Simulation summary

According to r²SCAN, hexagonal delafossite ScCuO2 (temperature: 300) has a lattice contribution to the c-axis thermal conductivity at 300 K from Boltzmann transport theory at the r2SCAN level of 31.72 W/(m K).
At the r²SCAN level, calcite-type AlBO3 (temperature: 300) shows a lattice contribution to the c-axis thermal conductivity at 300 K from Boltzmann transport theory at the r2SCAN level of 42.55 W/(m K).
According to r²SCAN, tetragonal SnMg4As2Se3 [I-4m2] (temperature: 300) has a lattice contribution to the c-axis thermal conductivity at 300 K from Boltzmann transport theory at the r2SCAN level of 8.67 W/(m K).
According to r²SCAN, rhombohedral YGaB2O6 [R-3] (temperature: 300, grain: 20) has a lattice contribution to the c-axis thermal conductivity at 300 K from Boltzmann transport theory at the r2SCAN level of 9.58 W/(m K).
At the r²SCAN level, tetragonal Al2MgSiP4 [I-4] (temperature: 300) shows a lattice contribution to the c-axis thermal conductivity at 300 K from Boltzmann transport theory at the r2SCAN level of 40.24 W/(m K).
According to r²SCAN, BeTa2SiO8 [I-4m2] (temperature: 300) has a lattice contribution to the c-axis thermal conductivity at 300 K from Boltzmann transport theory at the r2SCAN level of 12.55 W/(m K).
At the r²SCAN level, chalcopyrite CdGeAs2 [I-42d] (temperature: 300) shows a lattice contribution to the c-axis thermal conductivity at 300 K from Boltzmann transport theory at the r2SCAN level of 7.36 W/(m K). In the lab, CdGeAs2 (I-42d) shows a thermal conductivity of 4.8 W/(m K) (chalcopyrite, 300 K).
According to r²SCAN+rVV10, monoclinic SnZn2HgCs2Te6 [C2/c] (temperature: 300) has a lattice contribution to the c-axis thermal conductivity at 300 K from Boltzmann transport theory at the r2SCAN level of 0.23 W/(m K).
According to r²SCAN, rhombohedral TlBiHf2B4O12 [R-3] (temperature: 300) has a lattice contribution to the c-axis thermal conductivity at 300 K from Boltzmann transport theory at the r2SCAN level of 0.64 W/(m K).
According to r²SCAN+rVV10, rhombohedral Bi2Te3 (temperature: 300) has a lattice contribution to the c-axis thermal conductivity at 300 K from Boltzmann transport theory at the r2SCAN level of 0.75 W/(m K). In the lab, it shows a thermal conductivity of 1.01 W/(m K) (single crystal, along c, lattice part).
According to r²SCAN+rVV10, Be3TeSe2 [Cc] (temperature: 300) has a lattice contribution to the c-axis thermal conductivity at 300 K from Boltzmann transport theory at the r2SCAN level of 44.27 W/(m K).
According to r²SCAN, cooperite (PtS) (temperature: 300) has a lattice contribution to the c-axis thermal conductivity at 300 K from Boltzmann transport theory at the r2SCAN level of 73.17 W/(m K) and a relative increase in r²SCAN κ_lat at T = 300 K on removing phonon-isotope scattering of 5.0 %.
At the r²SCAN level, tetragonal Pt2BaS3 [P41212] (temperature: 300) shows a lattice contribution to the c-axis thermal conductivity at 300 K from Boltzmann transport theory at the r2SCAN level of 1.26 W/(m K).
At the r²SCAN level, rhombohedral Ca7Si2Bi2 [R-3m] (temperature: 300) shows a lattice contribution to the c-axis thermal conductivity at 300 K from Boltzmann transport theory at the r2SCAN level of 1.28 W/(m K).
At the r²SCAN level, phe-BeP2N4 (temperature: 300, grain: 20) shows a lattice contribution to the c-axis thermal conductivity at 300 K from Boltzmann transport theory at the r2SCAN level of 122.61 W/(m K).
According to r²SCAN+rVV10, I-WCu2Se4 (temperature: 300) has a lattice contribution to the c-axis thermal conductivity at 300 K from Boltzmann transport theory at the r2SCAN level of 1.37 W/(m K).
According to r²SCAN, tetragonal NiGe2O6 [P42/mnm] (temperature: 300) has a lattice contribution to the c-axis thermal conductivity at 300 K from Boltzmann transport theory at the r2SCAN level of 43.89 W/(m K).
According to r²SCAN+rVV10, MgCd7Te16 [P-1] (temperature: 300) has a lattice contribution to the c-axis thermal conductivity at 300 K from Boltzmann transport theory at the r2SCAN level of 0.77 W/(m K).
At the r²SCAN level, rhombohedral RhBiO3 [R3c] (temperature: 300) shows a lattice contribution to the c-axis thermal conductivity at 300 K from Boltzmann transport theory at the r2SCAN level of 10.32 W/(m K).
At the r²SCAN+rVV10 level, sulvanite-type TaCu3Te4 (temperature: 300) shows a lattice contribution to the c-axis thermal conductivity at 300 K from Boltzmann transport theory at the r2SCAN level of 5.06 W/(m K).
At the r²SCAN level, monoclinic Mg3Sb2 [C2/m] (temperature: 300) shows a lattice contribution to the c-axis thermal conductivity at 300 K from Boltzmann transport theory at the r2SCAN level of 0.68 W/(m K). Experiment gives Mg3Sb2 (P-3m1) a thermal conductivity of 2.08 W/(m K) (295 K).
At the r²SCAN level, BeAl2GeN4 [Pmn21] (temperature: 300) shows a lattice contribution to the c-axis thermal conductivity at 300 K from Boltzmann transport theory at the r2SCAN level of 77.46 W/(m K).
At the r²SCAN level, ZnBeS2 [I-42d] (temperature: 300, grain: 20) shows a lattice contribution to the c-axis thermal conductivity at 300 K from Boltzmann transport theory at the r2SCAN level of 20.96 W/(m K).
According to r²SCAN+rVV10, hexagonal SnAl3KP4 [P63mc] (temperature: 300) has a lattice contribution to the c-axis thermal conductivity at 300 K from Boltzmann transport theory at the r2SCAN level of 1.90 W/(m K).
According to r²SCAN+rVV10, orthorhombic Cs3SbTe4 [Pnma] (temperature: 300) has a lattice contribution to the c-axis thermal conductivity at 300 K from Boltzmann transport theory at the r2SCAN level of 0.20 W/(m K).
At the r²SCAN level, trigonal Rh2Al4O9 [P-3c1] (temperature: 300, grain: 200) shows a lattice contribution to the c-axis thermal conductivity at 300 K from Boltzmann transport theory at the r2SCAN level of 24.53 W/(m K).
According to r²SCAN+rVV10, orthorhombic Sn2PbTe3 [Cmc21] (temperature: 300) has a lattice contribution to the c-axis thermal conductivity at 300 K from Boltzmann transport theory at the r2SCAN level of 0.89 W/(m K).
According to r²SCAN, chalcopyrite BeCN2 (temperature: 300) has a lattice contribution to the c-axis thermal conductivity at 300 K from Boltzmann transport theory at the r2SCAN level of 439.06 W/(m K).
At the r²SCAN level, wurtzite CdSe [P63mc] (temperature: 300) shows a lattice contribution to the c-axis thermal conductivity at 300 K from Boltzmann transport theory at the r2SCAN level of 7.29 W/(m K). In experiments on CdSe (P63mc), the thermal conductivity is 6.9 W/(m K) (hexagonal, single crystal, along c, undoped).
At the r²SCAN level, monoclinic CaMgTe2O6 [P21/c] (temperature: 300) shows a lattice contribution to the c-axis thermal conductivity at 300 K from Boltzmann transport theory at the r2SCAN level of 4.48 W/(m K).
According to r²SCAN, Cs2K4Pd3C6 [C2221] (temperature: 300) has a lattice contribution to the c-axis thermal conductivity at 300 K from Boltzmann transport theory at the r2SCAN level of 0.41 W/(m K).
At the r²SCAN+rVV10 level, Sn3Te2Se [Pnma] (temperature: 300) shows a lattice contribution to the c-axis thermal conductivity at 300 K from Boltzmann transport theory at the r2SCAN level of 0.76 W/(m K).